## fcc Cu
SevenNet-0 (machine-learned potential) results
cell volume per atom: 11.8 Å^3/atom
experiment: volume 11.81 Å³/atom (diffraction)

## Pb2ZrSnO6 [P4mm]
mBJ results
hole eff. mass (directional harmonic avg.): 0.989 m_e

## HfGa2 [P6/mmm, hexagonal]
GGA-PBE results
density: 10.07 g cm⁻³

## W3TlO9 [P6mm, hexagonal]
GGA-PBE results
lattice constant a: 7.480 angstrom
c: 3.847 angstrom
density: 8.017 g cm⁻³
⟨dNN⟩: 2.016 angstrom
smallest first-neighbour distance of thallium: 3.097 angstrom
longest Tl–X distance (X = first-shell neighbor): 3.097 angstrom

## Hf2WTiO8 [C2/m]
GGA-PBE results
lattice constant a: 9.639 angstrom
lattice parameter b: 6.233 angstrom
c: 4.800 angstrom
density: 8.254 g cm⁻³
⟨dNN⟩: 2.019 angstrom
β (conventional cell): 90.82 deg

## LaVGe4 [F222, orthorhombic]
WC results
remark: doubtful: it includes the strain energy of another functional's geometry
formation energy: -0.07 eV/atom

## Sn5Ge3O8 [P4mm], P4mm order with 50% unlike pairs
vdW-DF-cx results
remark: doubtful: it includes the strain energy of another functional's geometry
E − E(Cm ordering): -5.158 meV atom⁻¹

## PbFCl-type ZrOS, -1.5% biaxial strain in the (001) plane
GGA-PBE results
lowest zone-centre optic mode frequency (negative when imaginary): 164.4 cm-1

## HfZrAs2Br2, sheet
MS2 results
calculated Eg: 0.00 eV

## TaSSe [P63mc]
PBE+D3(BJ) results
C33: 66.10 GPa
C44: 8.60 GPa
Poisson's ratio (Voigt–Reuss–Hill average): 0.281

## B1 LiCl, -0.8% uniaxial strain along [001]
PET-OMat-S (machine-learned potential) results
elastic strain energy: 0.124 meV atom⁻¹
σ (uniaxial, tension positive): -0.306 GPa

## tetradymite-type Sb2SeTe2, +1.6% biaxial strain in the (0001) plane, other dimensions held
PBE+D3(BJ) results
elastic strain energy: 4.935 meV atom⁻¹
average in-plane stress (tensile positive): 1.627 GPa

## MgZnCl4 [C2/m, monoclinic], +1.6% biaxial strain in the (100) plane
PBE+D3(BJ) results
remark: without LO-TO splitting
top zone-centre optical mode: 312 cm-1

## Sr2Fe2OS2F2 [I4/mmm, tetragonal], spins alternating (101) planes
GGA-PBE results
density: 4.591 g cm⁻³
⟨dNN⟩: 2.351 angstrom

## Pb2CGe [P3m1, trigonal]
GGA-PBEsol results
density: 8.439 g cm⁻³
⟨dNN⟩: 2.416 angstrom
lattice constant a: 4.022 angstrom
c: 7.011 angstrom
mean distance between the Pb site and its first-shell neighbors: 2.381 angstrom

## Ni2PBr [P-6m2, hexagonal]
SevenNet-0 (machine-learned potential) results
cell volume per atom: 15.4 Å^3/atom

## zincblende GaN
GGA-PBE results
density: 5.893 g cm⁻³
⟨dNN⟩: 1.971 angstrom
lattice constant a: 4.553 angstrom
mean Ga-site bond distance (CN = 4): 1.971 angstrom
experiment: density 6.095 g/cm³ (zincblende), a = 4.5 Å (cubic)

## Cu3Zn2 [R-3m], +4.5% biaxial strain in the (0001) plane, other dimensions held
GGA-PBE results
remark: doubtful
mean density of states in a window of roughly ±0.2 eV centred on EF: 0.377 states/eV per atom

## Li2NiH4 [I4/mmm, tetragonal]
GGA-PBEsol results
lowest zone-centre optic mode frequency (negative when imaginary): 250.0 cm-1

## LiSbS2 [P3m1]
MACE-MPA-0 (machine-learned potential) results
lowest zone-centre optic mode frequency (negative when imaginary): 98.48 cm-1

## wurtzite AlSb [P63mc, hexagonal]
GGA-PBE results
CBM effective mass: 0.15 m_e
experiment: AlSb (zincblende, F-43m): electron mass 0.39 m_e (X minimum)

## half-Heusler ScNiSb [F-43m, cubic]
GGA-PBEsol results
remark: doubtful: the gap is so narrow that the bands may be inverted
CBM effective mass: 0.80 m_e

## BaPbHf2O6 [P4/mmm, tetragonal]
r²SCAN results
density: 9.233 g cm⁻³
⟨dNN⟩: 2.249 angstrom
lattice constant a: 5.875 angstrom
c: 4.156 angstrom
mean Pb-site bond distance (CN = 12): 2.938 angstrom

## BaZnC2O6 [R-3m, rhombohedral]
WC results
remark: doubtful: it includes the strain energy of another functional's geometry
formation energy: -1.87 eV/atom

## BaAg2SnSe4 [I222, orthorhombic], -3% uniaxial strain along [001]
MACE-MPA-0+D3(BJ) (machine-learned potential) results
elastic strain energy: 2.460 meV atom⁻¹
σ (uniaxial, tension positive): -1.032 GPa

## CoAgCu2 [Cmmm, orthorhombic]
GGA-PBE results
magnetization M: 0.38 μ_B/atom

## TiCo2Al [P4/mmm], -1% biaxial strain in the (001) plane
SevenNet-l3i5 (machine-learned potential) results
elastic strain energy: 1.159 meV atom⁻¹
average in-plane stress (tensile positive): -1.487 GPa

## Bi2SbSe3 [P3m1, trigonal], -1% biaxial strain in the (0001) plane
PBE+D3(BJ) results
elastic strain energy: 1.442 meV atom⁻¹
average in-plane stress (tensile positive): -0.813 GPa

## Ga2SeS [P63mc, hexagonal]
r2SCAN+D4 results
CBM effective mass: 0.47 m_e

## Sc2In3AlN6 [Pmm2, orthorhombic], at 2 GPa
GGA-PBEsol results
longest Sc–X distance (X = first-shell neighbor): 2.274 angstrom
(V − V0)/V0: -0.981 %

## hcp Co [P63/mmc], +1.6% biaxial strain in the (0001) plane
GGA-PBE results
mean density of states in a window of roughly ±0.2 eV centred on EF: 0.885 states/eV per atom
average vF: 3.296 10⁵ m/s
near-EF spin polarization: -64.70 %
maximum spin magnetic moment on a single atom: 1.691 μ_B
average in-plane stress (tensile positive): 6.589 GPa
experiment: unstrained Co (P63/mmc): ordered moment 1.71 μB (powder, for Co)

## CdZnS2 [P3m1], +2% uniaxial strain along [0001], other dimensions held
AM05 results
elastic strain energy: 3.239 meV atom⁻¹
σ (uniaxial, tension positive): 2.216 GPa